Ba3SeTe2 [#187], using the Pb3SeTe2 cell parameters
functional: r2SCAN
calculated smallest direct gap: 1.901 eV

GaB2AsSb2 [#44]
functional: PBEsol
calculated smallest direct gap: 1.108 eV

wurtzite silicon carbide, +1% biaxial (0001) strain at constant perpendicular cell length
functional: GW (G₀W₀@LDA)
calculated smallest direct gap: 4.825 eV
observed: unstrained SiC (3C, F-43m): smallest direct gap = 5.8 eV (X5v-X1c critical point transition, assigned with band calculation, reflectivity)

Na2In2GeS6 [#9], +2.25% axial strain along [100] at fixed cross-section
functional: HSE06@PBE
calculated smallest direct gap: 3.155 eV
observed: unstrained Na2In2GeS6 (Cc): band gap = 3.17 eV (powder, 298 K, UV-vis diffuse reflectance)

NaLiSb2F12 [#166], using the NaLiAs2F12 cell parameters
functional: PBE
calculated smallest direct gap: 4.937 eV

zinc(II) oxide (ZnO)
functional: PBE+D3(BJ)
calculated smallest direct gap: 0.968 eV
observed: band gap = 3.35 eV (hexagonal)

yttrium copper selenide (YCuSe2) [#14], (100) biaxial strain, ε = +3%
functional: BLYP
calculated smallest direct gap: 0.733 eV

YScInN3 [P3m1], -1.6% biaxial strain in the (11-20) plane
functional: PBE
calculated smallest direct gap: 2.041 eV

AlBAs2 [#160], uniaxial strain ε = +1.2% along [1-100]
functional: HSE06@PBE
calculated smallest direct gap: 1.087 eV

Zr2Co2PSb [#160], under 4.5 GPa
functional: GW (G₀W₀@PBE)
calculated smallest direct gap: 1.387 eV

Ge3Si5 [#8], +1.5% axial strain along [100] at fixed cross-section
functional: PBE0@PBE
calculated smallest direct gap: 1.986 eV

indium(III) phosphide (InP)
functional: HSE06
calculated smallest direct gap: 1.089 eV
observed: band gap = 1.35 eV (cubic (-43m))